How well do first-principles methods describe KAuGeS3 (P21/c)?

Volume
- calculated, r2SCAN+rVV10: 24.79 Å³/atom
- experiment: 25.17 Å³/atom (diffraction)